{"compound": "orthorhombic Sc6Zn5Si", "space_group": "Cmmm", "method": "HSE06 hybrid DFT", "atomic volume [Å³ per atom]": 18.5}
{"compound": "In2AlTe4", "space_group": "I-42m", "method": "r2SCAN meta-GGA", "remark": "doubtful: it relaxed to a cell whose proportions differ from the given one's by over 8%", "atomic volume [Å³ per atom]": 36.8}
{"compound": "rhombohedral Ca4Pt4SiGe3", "space_group": "R3", "method": "SevenNet-l3i5 (machine-learned potential)", "atomic volume [Å³ per atom]": 22.7}
{"compound": "rhombohedral TaNb5Al7", "space_group": "R3m", "method": "SevenNet-l3i5 (machine-learned potential)", "atomic volume [Å³ per atom]": 16.6}
{"compound": "tetragonal Sc2Co2GeSi", "space_group": "P4mm", "method": "MACE-MPA-0 (machine-learned potential)", "atomic volume [Å³ per atom]": 15.8}
{"compound": "monoclinic HgTl2PbBr4", "space_group": "C2/m", "method": "r2SCAN meta-GGA", "atomic volume [Å³ per atom]": 34.5}
{"compound": "orthorhombic SrInGaO4", "space_group": "Imma", "method": "r2SCANh", "atomic volume [Å³ per atom]": 13.6}
{"compound": "tetragonal Mo2CrWMn2Al2", "space_group": "P-4m2", "method": "SevenNet-0 (machine-learned potential)", "atomic volume [Å³ per atom]": 14.0}
{"compound": "orthorhombic OsOF3", "space_group": "Cmcm", "method": "rVV10", "atomic volume [Å³ per atom]": 12.1}
{"compound": "trigonal KLiMnCl6", "space_group": "P312", "method": "PET-OMat-S (machine-learned potential)", "atomic volume [Å³ per atom]": 27.2}
{"compound": "triclinic Ba2Ni2As2N", "space_group": "P-1", "method": "DFT (PBEsol)", "atomic volume [Å³ per atom]": 20.3}
{"compound": "rhombohedral SnZrBr6", "space_group": "R-3", "method": "r2SCAN+D3(BJ)-ATM", "atomic volume [Å³ per atom]": 31.9}
{"compound": "TiIrSi", "space_group": "Pnma", "method": "r2SCAN meta-GGA", "atomic volume [Å³ per atom]": 14.5}
{"compound": "monoclinic La3InSn3", "space_group": "C2/m", "method": "DFT (PBEsol)", "atomic volume [Å³ per atom]": 29.5}
{"compound": "In2PAs", "space_group": "Pmn21", "method": "MACE-MPA-0+D3(BJ) (machine-learned potential)", "atomic volume [Å³ per atom]": 27.3}
{"compound": "triclinic Y4AlGa3O12", "space_group": "P-1", "method": "MACE-MPA-0+D3(BJ) (machine-learned potential)", "atomic volume [Å³ per atom]": 11.0}
{"compound": "Co7RhZn4B4", "space_group": "P1", "method": "r2SCAN meta-GGA", "atomic volume [Å³ per atom]": 10.1}
{"compound": "YAP (YAlO3)", "lab value": "YAlO3 (P63/mmc): volume = 12.34 Å³/atom (diffraction)", "method": "HSE06 hybrid DFT", "atomic volume [Å³ per atom]": 10.1}
{"compound": "Sc2Sn5Ge", "space_group": "Amm2", "method": "r2SCAN meta-GGA", "atomic volume [Å³ per atom]": 24.4}
{"compound": "tetragonal Cu2AlFeS4", "space_group": "I-4", "method": "N12", "atomic volume [Å³ per atom]": 17.7}
{"compound": "orthorhombic Cu2SiSSe2", "space_group": "Cmc21", "method": "r2SCAN meta-GGA", "atomic volume [Å³ per atom]": 19.5}
{"compound": "orthorhombic Ag6Au", "space_group": "Fmmm", "method": "EAM (force field)", "atomic volume [Å³ per atom]": 17.0}
{"compound": "monoclinic Ge6As4SbP", "space_group": "Cm", "method": "HSE06+D3", "atomic volume [Å³ per atom]": 24.3}
{"compound": "monoclinic Ti2CSn", "space_group": "C2/m", "method": "DFT (PBEsol)", "atomic volume [Å³ per atom]": 14.7}
{"compound": "MgPdAuZn5", "space_group": "C2/m", "method": "r2SCAN meta-GGA", "atomic volume [Å³ per atom]": 15.5}
{"compound": "BaMg2Ag2Ga2", "space_group": "R-3m", "method": "r2SCAN meta-GGA", "atomic volume [Å³ per atom]": 23.3}
{"compound": "monoclinic Ga2Te5", "space_group": "C2/m", "method": "r2SCAN+D4", "atomic volume [Å³ per atom]": 32.4}
{"compound": "ZrPd7As2", "space_group": "I4/mmm", "method": "r2SCAN meta-GGA", "atomic volume [Å³ per atom]": 16.5}
{"compound": "tetragonal TaPd6Al", "space_group": "P4/mmm", "method": "EAM (force field)", "atomic volume [Å³ per atom]": 15.5}
{"compound": "Zr8ZnCd3O2", "space_group": "P1", "method": "SevenNet-0 (machine-learned potential)", "remark": "doubtful: it relaxed to a cell whose proportions differ from the given one's by over 8%", "atomic volume [Å³ per atom]": 19.7}
{"compound": "monoclinic ZrTiB", "space_group": "Cm", "method": "optB88-vdW", "atomic volume [Å³ per atom]": 15.0}
{"compound": "CdZnSiO4", "space_group": "P2/m", "method": "r2SCAN meta-GGA", "atomic volume [Å³ per atom]": 10.0}